DFT results

zincblende beryllium sulfide, +2.4% uniaxial deformation along [111], cell otherwise fixed by GW (G0W0@PBE) → theoretical direct gap Eg,dir 6.959 eV
tetragonal InGa₃P₄ [P4̄m2, no. 115], cell parameters taken from InGa₃As₄ by HSE → theoretical direct gap Eg,dir 1.227 eV
trigonal In₂Al₂P₃As [P3m1, no. 156] by HSE → theoretical direct gap Eg,dir 2.194 eV
rhombohedral PbSnSe₂ [R3̄m, no. 166], cell parameters taken from PbSnS₂ by HSE06@PBE → theoretical direct gap Eg,dir 0.292 eV
rhombohedral RbO₃F [R3m, no. 160] by r²SCAN → theoretical direct gap Eg,dir 2.709 eV
tetragonal germanium dioxide, 3 GPa by r2SCAN+D3(BJ) → theoretical direct gap Eg,dir 2.571 eV; vs measured: GeO2 (rutile, P42/mnm) at ambient pressure: optical gap 5.35 eV (direct-allowed transition)
rhombohedral BaHgO₂ [R3̄m, no. 166], (0001) in-plane biaxial strain of -1.5% by SCAN → theoretical direct gap Eg,dir 3.069 eV
moissanite-6H (silicon carbide) by GFN1-xTB (tight binding) → theoretical direct gap Eg,dir 2.961 eV; vs measured: SiC (cubic, F-43m): smallest direct gap 6.0 eV (300 K)
AlSb [F-43m] by GW (G0W0@PBE) → theoretical direct gap Eg,dir 2.339 eV; vs measured: smallest direct gap 2.32 eV
tetragonal In₂AlSb₃ [I4̄m2, no. 119] by GW (G0W0@PBEsol) → theoretical direct gap Eg,dir 0.766 eV
α-aluminum hydride, 15 GPa by revPBE+D3(BJ) → theoretical direct gap Eg,dir 3.727 eV; vs measured: AlH3 (R-3c) at ambient pressure: optical gap 3.72 eV (powder, UV-vis diffuse reflectance absorption edge)
α-germanium telluride, (0001) in-plane biaxial strain of -1% by PW91 → theoretical direct gap Eg,dir 0.777 eV
scheelite strontium tungstate [I4₁/a, no. 88] by LDA → theoretical direct gap Eg,dir 4.466 eV
zinc-blende GaP [F-43m] by HSE → theoretical direct gap Eg,dir 2.884 eV; vs measured: smallest direct gap 2.78 eV (E0 end point of the alloy series)
tetragonal Zn₂STe [P4̄m2, no. 115], +3.6% (001) biaxial strain, out-of-plane dimension fixed by optB86b-vdW → theoretical direct gap Eg,dir 0.838 eV
rhombohedral aluminum carbide by r2SCAN+D3(BJ) → theoretical direct gap Eg,dir 2.381 eV